formula, symmetry, case, method, remark, result, experiment
InTi4Se8, R-3m, -, r²SCAN+rVV10, -, volume 24 Å³ per atom, -
Hg3SeS2, Cc, H_i center, a hydrogen-like model (on r²SCAN+rVV10's band mass), a hydrogen-like estimate, "defect's deepest level, from the nearer band edge 0.00 eV; defect's donor level, below the conduction-band bottom 0.00 eV", -
Cu3Ge, P63/mmc, -, DFT-r2SCAN, -, net magnetic moment 0.0 μB per atom, -
Y4Rh7Sb6, Im-3m, -, DFT-r2SCAN, -, formation energy -1.0 eV per atom, -
kesterite AgCuZnSnSe4, -, -, DFT-HSE06, -, calculated least direct gap 0.79 eV; calculated band gap with spin-orbit coupling 0.71 eV, "AgCuZnSnSe4 (alloy, I-4): band gap 1.12 eV (film)"
orthorhombic In2Mo3O12, -, N_i center, DFT-r2SCAN, -, binding energy of one added N atom -3.12 eV; volume that one added N atom takes up -16.8 Å³; change of the cell's net moment with one N atom added 1 μB, -
ScAlB4, P6/mmm, -, r²SCAN+rVV10, -, formation energy -0.5 eV per atom, -
CaGeN (111), P4/nmm, -, DFT-r2SCAN, -, work function 3.2 eV, -
NaSrTa2O6, Cmmm, -, r²SCAN+rVV10, -, bulk modulus 172 GPa, -
Ca3Pd2Cu (101), Pnma, -, DFT-r2SCAN, -, surface energy 0.6 J/m², -
Rb2SbBr5 (111), I4mm, -, r²SCAN+rVV10, -, surface energy 0.2 J/m², -
Gd2HgO4, C2/m, -, DFT-r2SCAN, the magnetic order is undecided, net magnetic moment 0.0 μB per atom, -
ScMgIn (10-12), P63/mmc, -, DFT-r2SCAN, -, surface energy 1.1 J/m², -
cubic Tl2O3, -, non-spin-polarized, DFT-r2SCAN, -, density 10.18 g/cm³; cohesive energy 3.32 eV/atom; states at Fermi level 0.048 per eV per atom, "Tl2O3 (Ia-3): cohesive energy 3.12 eV per atom (heats of formation); Tl2O3 (cubic, Ia-3): density 10.2 g/cm³ (298 K)"
Ag16Hg8Ge7RuO32, P1, -, DFT-r2SCAN, the magnetic order is undecided, largest atomic moment 0.41 μB; magnetisation 0.01 T; size of the spin polarisation at Fermi level 0.00 %; lead of parallel spins over the best other order 0.0 meV per magnetic atom, -
HfVW, Imma, -, DFT-r2SCAN, -, formation energy -0.1 eV per atom, -
Ag2In2SeS3, C2, -, r²SCAN+rVV10, -, calculated least direct gap 0.69 eV, -
WC-type MoN, P-6m2, (0001) surface, DFT-r2SCAN, -, work function 5.8 eV, MoN (phase not stated): work function 5.33 eV (capacitor top electrode material)
HgBeSe2 (210), P-4m2, -, r²SCAN+rVV10, -, surface energy 0.4 J/m², -
VNi15Ge4, P4/mmm, -, DFT-r2SCAN, -, formation energy -0.2 eV per atom, -
ThNI, P4/nmm, -, r²SCAN+D4, -, formation energy -2.1 eV per atom, -
Y5Ir3, P4/ncc, (321) surface, DFT-r2SCAN, -, work function 3.2 eV, -
Ba3La4O9, Cc, pH: 7, "a Pourbaix diagram (r²SCAN, with tabulated energies of ions and oxides)", -, "driving force to decompose in water at pH 7 and 1.23 V 0.74 eV per atom; share of its atoms other than O and H that dissolve or leave as gas at pH 7 and 1.23 V 100 %; volume of the solids with oxygen that it turns into at pH 7 and 1.23 V, over its own 0.0", -
RbCuIn6 (001), P4/mmm, -, RPBE, relaxed again to a volume 11% larger than its try's, adsorption energy of H by RPBE 0.01 eV, -